Calculated properties

Compound & Symmetry & Case & Method & Remark & Result & measured \\
\hline
CuCoCl3I & #1 & - & HSE06 hybrid DFT & - & maximum local spin moment 2.594 μ_B & - \\
Mo3InO9 & #183 & uniaxial strain ε = +2.4% along [0001] & HSE06 hybrid DFT & - & maximum local spin moment 0.357 μ_B & - \\
AgCoI4 & #5 & - & SOGGA11 & - & maximum local spin moment 2.274 μ_B & - \\
Mn2InAl & #123 & - & r2SCAN meta-GGA & doubtful: the cells may differ in a second way, such as a distortion that only some of them made, so their differences needn't come from the stated change & maximum local spin moment 3.525 μ_B & - \\
C14H22CuN4 & #2 & - & optB88-vdW+U & - & maximum local spin moment 0.586 μ_B & - \\
BaLa2FeS5 & #140 & ferromagnetic & vdW-DF & - & maximum local spin moment 3.149 μ_B & - \\
C4H12Br4FeP & #216 & +2% equibiaxial strain in (001) & DSH & - & maximum local spin moment 4.364 μ_B & - \\
TlCdCrBr6 & #149 & - & CAM-B3LYP & - & maximum local spin moment 2.992 μ_B & - \\
RuAgF6 & #148 & uniaxial strain ε = -2.4% along [0001] & SCAN & doubtful: the run may have ended in a false, metastable or unconverged electronic or spin state & maximum local spin moment 0.373 μ_B & - \\
Sr3LaRuZnO8 & #38 & -0.8% equibiaxial strain in (100) & DFT (PBEsol) & - & maximum local spin moment 1.400 μ_B; strain energy 1.332 meV atom⁻¹; ⟨σ_∥⟩ (tension positive) -1.786 GPa & - \\
NaCuPS4 & #82 & - & DFT (PBEsol) & doubtful: the smearing may have much effect on the result & maximum local spin moment 0.246 μ_B & - \\
Sr2CuFeO3Se & #129 & - & HSE06 hybrid DFT & - & maximum local spin moment 4.154 μ_B & ordered moment 4.07 μB (for Fe, 1.5 K, neutron powder diffraction) \\